{"compound": "Ge4SSe2Te", "space_group": "Pm", "method": "rev-vdW-DF2", "hole mass (harmonic mean over directions) [m_e]": 0.569}
{"compound": "β-SnSe", "space_group": "Cmcm", "method": "rev-vdW-DF2", "remark": "without LO-TO splitting", "highest zone-center phonon frequency [cm⁻¹]": 159}
{"compound": "tetragonal PbTiO3", "space_group": "P4mm", "system": "at 7.5 GPa", "method": "DFT (PBEsol)", "computed band gap [eV]": 1.52}
{"compound": "ScIn2YN4", "space_group": "P3m1", "system": "+3% biaxial strain in the (11-20) plane", "method": "DFT (r2SCAN)", "remark": "doubtful", "energy relative to the unstrained cell [meV/atom]": 14.62}
{"compound": "WSSe", "system": "sheet, on the lattice of SnSSe", "method": "DFT (PBEsol)", "computed band gap [eV]": 0.00}
{"compound": "In4PAs2Sb", "space_group": "Pm", "method": "MACE-MPA-0 (machine-learned potential)", "volume [Å³ per atom]": 30.3}
{"compound": "hexagonal BaTiO3", "space_group": "P63/mmc", "method": "DFT (PBE)", "volume [Å³ per atom]": 13.5, "measured": "volume 13.21 Å³/atom (296 K, diffraction)"}
{"compound": "HfSi2O6", "space_group": "C2", "method": "hybrid DFT (HSE06)", "computed smallest direct gap [eV]": 6.962}
{"compound": "Al2BiLaO6", "space_group": "I-42m", "method": "DFT (PBEsol)", "remark": "doubtful", "hole mass (harmonic mean over directions) [m_e]": 1.217}
{"compound": "BiSbTe3", "space_group": "R3m", "method": "PBE+D3(BJ)", "remark": "doubtful: the gap is so narrow that the bands may be crossed or inverted", "computed band gap [eV]": 0.08}
{"compound": "hexagonal close-packed Zn", "system": "(11-20) in-plane biaxial strain of +1.5%", "method": "SevenNet-l3i5 (machine-learned potential)", "lowest optical phonon at the zone centre (negative if imaginary) [cm⁻¹]": 50.33}
{"compound": "InCo3N", "space_group": "Pm-3m", "system": "+2% strain along [111], no Poisson relaxation", "method": "RPBE", "net magnetic moment [μB per atom]": 0.61}
{"compound": "akimotoite (MgSiO3)", "space_group": "R-3", "system": "(0001) in-plane biaxial strain of +1.5%", "method": "MACE-MPA-0 (machine-learned potential)", "energy relative to the unstrained cell [meV/atom]": 6.430, "mean in-plane stress, positive in tension [GPa]": 7.429}
{"compound": "AlGaYN3", "space_group": "Cm", "system": "shear strain of +4.5% between the [001] and [100] directions", "method": "DFT (PBEsol)", "mean distance to the nearest neighbour [Å]": 1.965, "shortest distance from Al to its first shell of neighbours [Å]": 1.881, "longest distance from Al to its first shell of neighbours [Å]": 1.941}
{"compound": "TiSe2", "space_group": "Pa-3", "system": "at 2 gigapascals", "method": "PBE+D3(BJ)", "volume [Å³ per atom]": 19.9, "measured": "TiSe2 (P-3m1) at ambient pressure: volume 21.80 Å³/atom (diffraction)"}
{"compound": "SbGa2BN4", "space_group": "Cm", "system": "at 5 GPa", "method": "DFT (PBEsol)", "density of states within about 0.2 eV of the Fermi level [states/eV per atom]": 0.089}
{"compound": "cubic LaAlO3", "space_group": "Pm-3m", "method": "DFT (r2SCAN)", "volume [Å³ per atom]": 10.9, "measured": "volume 11.11 Å³/atom (diffraction)"}
{"compound": "SnPbCs2I6", "space_group": "Pmc21", "system": "(001) in-plane biaxial strain of -0.75%", "method": "DFT (PBE)", "mean electron effective mass [electron masses]": 0.49}
{"compound": "AlMn3C", "space_group": "Pm-3m", "system": "at 5 gigapascals", "method": "DFT (PBE)", "volume [Å³ per atom]": 10.8}
{"compound": "V2TiHfO8", "space_group": "Cmm2", "method": "DFT (r2SCAN)", "largest spin moment on one atom [μB]": 1.045}
{"compound": "GaIn2BiO6", "space_group": "R3", "method": "DFT (PBE)", "volume [Å³ per atom]": 13.1}
{"compound": "MoSi2", "space_group": "Fm-3m", "method": "CHGNet 0.3.0 (machine-learned potential)", "volume [Å³ per atom]": 17.6, "measured": "MoSi2 (I4/mmm): volume 13.42 Å³/atom (diffraction)"}
{"compound": "GaInSc2O6", "space_group": "R3", "system": "uniaxially strained by +1.5% along [1-100]", "method": "HSE03", "computed band gap [eV]": 4.64}
{"compound": "NbAlSr2O6", "space_group": "P4/mmm", "system": "biaxially strained by -3% in the (100) plane, cell otherwise fixed", "method": "B3LYP", "computed band gap [eV]": 2.06}